crystal	space group	system	measured	method	remark	result
Sr2CuO2I2	I4/mmm	freestanding sheet, 2-layer stack	-	PBE+D3	-	work function 5.96 eV
matlockite-type BaFCl	P4/nmm	-	volume = 23.56 Å³/atom (diffraction)	DFT (PBEsol)	-	volume 22.8 Å³/atom
Zn2Cd3S3Se2	Cm	-	-	revPBE+D3(BJ)	-	hole mass (harmonic mean over directions) 0.283 m_e
MnFe	Pm-3m	(1 1 0) facet, slab thickness = 3.9 Å	-	DFT (LDA)	doubtful	net moment 0.70 μB/atom
m-HfO2	-	(0 1 0) facet, slab thickness = 5.2 Å	-	DFT (LDA)	-	ionization energy 4.01 eV
GaTe	-	freestanding sheet, at an in-plane biaxial strain of +2.4%	-	hybrid DFT (HSE06)	-	ionization energy 5.57 eV
chalcopyrite CuAlSe2	I-42d	-	volume = 21.54 Å³/atom (diffraction)	r2SCAN+D3(BJ)-ATM	-	volume 21.4 Å³/atom
MoRu2Al	Fm-3m	point defect Ta(Mo), 1/8 substitution	-	PET-OMat-S (machine-learned potential)	-	substitution energy -1.71 eV
YScN2	P4/mmm	(1 1 0) facet, slab thickness = 21.3 Å	-	DFT (PBEsol)	doubtful: it includes the strain energy of another functional's geometry	surface energy 1.07 J/m2
CdP2SnS6	R-3	freestanding sheet, 3-layer stack	-	rev-vdW-DF2	-	mean distance to the nearest neighbour 2.200 Å; height between the outermost atoms 16.35 Å; mean spacing of the layers 6.455 Å
Ga2AlAsSb2	Imm2	-	-	HSE06@PBE	-	calculated smallest direct gap 0.804 eV
TiSiO4	Cmmm	-	-	rigid-ion Morse (force field)	-	lowest optical phonon at the zone centre (negative if imaginary) 38.72 cm⁻¹
γ-InSe	-	freestanding sheet, 2-layer stack	-	PBE+D3(BJ)	-	hole mass (harmonic mean over directions) 1.852 m_e
B2NP	R3m	(11-20) facet, slab thickness = 7.2 Å	-	DFT (PBE)	-	electron affinity 4.73 eV
As	-	point defect Te(As) in a sheet, 1/32 substitution	-	MS2	doubtful	net spin moment of the cell 0.992 μB
YInAl2O6	R3	-	-	DFT (r2SCAN)	doubtful: it includes the strain energy of another functional's geometry	energy of mixing from InAlO3 and YAlO3 in the R32 structure -8.614 meV/atom
Zr5Te4	I4/m	(1 1 0) facet, slab thickness = 15.2 Å	-	DFT (PBEsol)	-	surface energy 0.59 J/m2
NaBiSe2	Fd-3m	(0 0 1) facet, slab thickness = 12.1 Å	-	HSE06@PBE	-	electron affinity 3.25 eV
ZnGeO3 ilmenite	-	point defect Zn(Ge)[0], 40-atom simulation cell, with respect to the elemental phases	-	DFT (PBE)	-	defect formation energy 4.11 eV
Ta2NbP3	P-62m	(10-10) facet, slab thickness = 9.9 Å	-	DFT (r2SCAN)	-	surface energy 2.66 J/m2
β-MoGe2	I4/mmm	point defect Ga(Ge), 1/18 substitution	-	DFT (PBE)	-	substitution energy -0.10 eV
MoVS4	P-6m2	neutral Mo vacancy, 24-atom cell	-	PBE+D3(BJ)	-	density of states within about 0.4 eV of the Fermi level 0.617 states/eV per atom; spin polarisation near the Fermi level -9.23 %; largest spin moment on one atom 0.667 μB
HfSiO4	P-42_1m	(1 0 0) facet, slab thickness = 4.5 Å	-	WC	-	electron affinity 3.02 eV
wurtzite InP	-	(10-10) facet, slab thickness = 3.6 Å	InP (F-43m): surface energy = 0.86 J/m² (single crystal, (110) face, indentation bend fracture)	DFT (PBE)	-	surface energy 0.40 J/m2